First-principles data

YbRbCs2Cl5 (P4/mmm) was studied in r2SCAN+rVV10, where its net magnetic moment μ equals 0.0 μ_B/atom.
Experiment gives PtPdMn2 (L1_0 (CuAu-I type), Pt/Pd disordered, P4/mmm) an ordered moment of 4.093 μB (for Mn, 296 K, neutron powder diffraction). PtPdMn2 (I4/mmm) was studied in DFT-PBE, where its site magnetic moment (max.) equals 3.73 Bohr magnetons, its magnetization equals 0.00 T, its absolute value of the spin polarization at E_F equals 0.0 % and its E(lowest non-FM order) − E(FM) equals -281 meV per magnetic atom.
Within r2SCAN disordered spins, mean field, MnV4O5 (C2/m) (transition: Néel) is found to have a Néel temperature in the mean-field approximation from disordered local moments of 897 K.
Within DFT (r2SCAN), U2NaCl6 (P-3) (remark: the magnetic order is undecided) is found to have a net magnetic moment μ of 0.8 μ_B/atom.
In2Eu (P63/mmc) was studied in DFT (r2SCAN), where its modulus of elasticity in shear equals 35 GPa and its E-modulus equals 82 GPa.
Within r2SCAN+rVV10, MnNH3O (P21/m) is found to have a site magnetic moment (max.) of 3.83 Bohr magnetons, a magnetization of 0.00 T and an E(lowest non-FM order) − E(FM) of -133.6 meV per magnetic atom.
CuNi3Mn4As4 (P-43m) (transition: Curie) was studied in PBE force theorem, mean field, where its MFA Curie temperature from force-theorem J_ij equals 772 K.
LiCsSO4 (F-43m) was studied in hybrid DFT (HSE06), where its ΔH_f equals -2.0 eV per atom.
Re2TaB (Cmcm) was studied in DFT-PBE, where its ΔH_f equals -0.4 eV per atom.
Within PBEsol+DMFT at 600 K with U = 7.3 eV and a fixed double counting, paramagnetic, CuNi3 (R-3m) (u: 7.3, double counting: fixed, kelvin: 600) is found to have a DMFT gap in the paramagnetic phase of 0.0 eV, a DMFT mass enhancement of 1.9, a γ_DMFT per f.u. of 59.4 mJ/(mol K²), a largest long-lived local moment of the paramagnet along a single axis from dynamical mean-field theory of 0.3 Bohr magnetons and a largest single-axis instantaneous local moment from dynamical mean-field theory of 1.04 Bohr magnetons.
Ba2IrH5 (I4mm) was studied in DFT (r2SCAN), where its net magnetic moment μ equals 0.0 μ_B/atom.
Within r2SCAN+rVV10, Lu2OSe2 (P21/c) is found to have a ρ_calc of 8.85 g/cm3 and a cohesive energy of 6.20 eV per atom.
V3CrSe4 (P2/m) was studied in hybrid DFT (HSE06), where its calculated minimum direct energy gap equals 1.17 eV.
Measurements on Bi3NaO4Cl2 (alloy, I4/mmm) find a band gap of 3.04 eV (UV-vis diffuse reflectance). Within hybrid DFT (HSE06), Bi3NaO4Cl2 (Amm2) is found to have a calculated minimum direct energy gap of 3.78 eV.
Within r2SCAN+rVV10, NiCs2Se4 (C2/m) is found to have a calculated minimum direct energy gap of 0.09 eV.
Within PBE force theorem, CaMnIrO6 (P312) (transition: Néel) is found to have a Weiss constant θ from force-theorem J_ij of -520 K, a width of the magnon spectrum from force-theorem calculations of 184 meV and a spin-wave velocity c from force-theorem calculations of 15.2 km/s.
YWC2 (P63/mmc) was studied in DFT (r2SCAN), where its C p partial density of states at the Fermi level equals 0.197 per eV per atom of any kind.
Within r2SCAN+rVV10, TaK2Br6 (P21/c) is found to have a calculated minimum direct energy gap of 0.46 eV.
AlNiCoZr (F-43m) was studied in DFT (r2SCAN), where its ΔH_f equals -0.6 eV per atom.
Pb2TlKS3 (Pm) was studied in r2SCAN with spin-orbit coupling, where its spin splitting at the top of the valence band with the r2SCAN meta-GGA equals 41 meV, its r2SCAN-calculated Rashba SOC parameter α of the VB edge equals 0.23 eV Å, its r2SCAN share of the spin texture along one axis near the VBM equals 85 %, its overall single-axis fraction of the VBM spin texture (r2SCAN) equals 85 % and its r²SCAN spin-splitting energy ΔE at the CBM equals 23 meV.
In experiments on MnTe2 (Pa-3), the formation enthalpy is -30 kcal/mol, or -0.434 eV/atom (298 K). MnTe2 (P-3m1) was studied in hybrid DFT (HSE06), where its ΔH_f equals -0.3 eV per atom.
Within hybrid DFT (HSE06), CuBS2 (I-42d) is found to have a net magnetic moment μ of 0.0 μ_B/atom.
CdInAsS (R3m) was studied in DFT (r2SCAN), where its ρ_calc equals 5.13 g/cm3 and its E_hull (compound itself excluded from the hull) equals 22 meV per atom.
LiBiSe2 (P3m1) was studied in HSEsol, where its ΔH_f equals -0.8 eV per atom.